## GeSn2N4 (Pm)
DFT-PBEsol results
volume: 14.8 Å³ per atom

## VSnS4 (Cmmm), at 6 gigapascals
DFT-PBEsol results
volume: 19.0 Å³ per atom

## Na2BaMgPNO8 (P3), uniaxial strain ∥ [11-20]: +3.6%
PET-OMAD-S (machine-learned potential) results
volume: 12.0 Å³ per atom

## Ir11Ni (P-6m2), at 6 gigapascals
optB88-vdW results
volume: 14.2 Å³ per atom

## β-bismuth monoiodide (C2/m), uniaxial strain ∥ [100]: +1%
PET-OMat-S+D3(BJ) (machine-learned potential) results
volume: 39.5 Å³ per atom
measured: unstrained BiI (C2/m): volume = 39.78 Å³/atom (diffraction)

## ZrVC2 (P4/mmm)
DFT-PBEsol results
volume: 10.8 Å³ per atom

## GeSi5N8 (Pm), (010) plane strained biaxially by +0.5%
PET-OMat-S (machine-learned potential) results
volume: 11.0 Å³ per atom

## TiMo3N4 (P-3m1)
DFT (LDA) results
volume: 9.5 Å³ per atom